Calculated properties

Q: What does HSE06@PBE give for YGa$_2$AlN$_4$ (space group Pm)?
A: The calculated E$_g$ (direct) is 3.435 eV.

Q: What does revTPSS give for InBN$_2$ (space group P-4m2) (+1.5% uniaxial strain along [110])?
A: The calculated E$_g$ (direct) is 0.526 eV.

Q: What does GGA-PBE give for CsNbO3 (space group Amm2)?
A: The calculated E$_g$ (direct) is 4.238 eV.

Q: What does HSE06@PBE give for Te$_3$MoO$_{12}$ (space group R-3) (+0.5% biaxial strain in the (0001) plane)?
A: The calculated E$_g$ (direct) is 3.164 eV.

Measurements on In0.5Ga1.5O3 (alloy, monoclinic beta-Ga2O3 type (dominant), C2/m) find a band gap of 4.55 eV (film).
Task: estimate the HSE06@PBE result for ordered In$_{0.5}$Ga$_{1.5}$O$_3$ (space group Cm) (+3.6% biaxial strain in the (100) plane).
Answer: calculated E$_g$ (direct) 2.884 eV

Task: estimate the HSE06@PBE result for ordered Mg$_{0.75}$Zn$_{0.25}$O (space group Imm2) (-1% uniaxial strain along [100]).
Answer: calculated E$_g$ (direct) 4.305 eV

Q: What does HSE06 give for GeSi3 (space group P3m1)?
A: The calculated E$_g$ (direct) is 1.402 eV.

Q: What does HSE06@PBE give for strontium gallium tantalate (space group C2/m)?
A: The calculated E$_g$ (direct) is 5.919 eV.

Task: estimate the GGA-PBEsol result for zirconium germanate (space group P2/c) (on the lattice of ZrTiO4).
Answer: calculated E$_g$ (direct) 3.150 eV

Task: estimate the r2SCAN+rVV10 result for CdSnSi$_2$O$_7$ (space group C2).
Answer: calculated E$_g$ (direct) 3.341 eV

Task: estimate the GGA-PBE result for GeSi$_2$N$_4$ (space group R3m) (+3.6% biaxial strain in the (11-20) plane).
Answer: calculated E$_g$ (direct) 2.181 eV

Task: estimate the GGA-PBEsol result for nitratine (NaNO3) (space group R-3c) (+0.75% shear strain between [0001] and [11-20]).
Answer: calculated E$_g$ (direct) 3.327 eV

Q: What does LDA give for a two-dimensional (2D) nanosheet of Sb2SSeTe?
A: The calculated E$_g$ (direct) is 1.061 eV.

Experiment gives ZnSe (F-43m) a band gap of 2.7 eV (bulk).
Q: What does r2SCANh give for zinc-blende ZnSe (space group F-43m)?
A: The calculated E$_g$ (direct) is 2.580 eV.

Task: estimate the GGA-PBE result for Ag3BO3 (space group R-3c).
Answer: calculated E$_g$ (direct) 0.954 eV

Q: What does r²SCAN give for Hf$_2$ZrO$_6$ (space group P-3m1) (on the lattice of Hf2TiO6)?
A: The calculated E$_g$ (direct) is 4.445 eV.

Q: What does GW (G0W0@PBE) give for TiSiC2 (space group P3m1)?
A: The calculated E$_g$ (direct) is 1.303 eV.

Q: What does r2SCANh give for InGa$_2$Sb$_3$ (space group R3)?
A: The calculated E$_g$ (direct) is 0.442 eV.

Task: estimate the HSE06 result for In7PAs6 (space group R3).
Answer: calculated E$_g$ (direct) 0.593 eV

In experiments on unstrained InP (F-43m), the band gap is 1.34 eV (298 K).
Q: What does HSE06@PBE give for zinc-blende indium(III) phosphide (space group F-43m) (+2% biaxial strain in the (001) plane, other dimensions held)?
A: The calculated E$_g$ (direct) is 0.761 eV.

Q: What does LAK give for a sheet of Mo2SSe3 (+1.5% uniaxial strain along a shortest lattice vector)?
A: The calculated E$_g$ (direct) is 1.717 eV.

In the lab, unstrained TiO2 (anatase, I41/amd) shows a smallest direct gap of 3.98 eV (experiment quoted from earlier work).
Q: What does WC give for baddeleyite-type titania (space group P2$_1$/c) (+3% biaxial strain in the (100) plane)?
A: The calculated E$_g$ (direct) is 2.332 eV.

Task: estimate the r²SCAN result for Sr$_3$PCl$_3$ (space group Pm-3m).
Answer: calculated E$_g$ (direct) 1.940 eV

Task: estimate the r²SCAN result for ZnPtO3 (space group Cmcm).
Answer: calculated E$_g$ (direct) 1.832 eV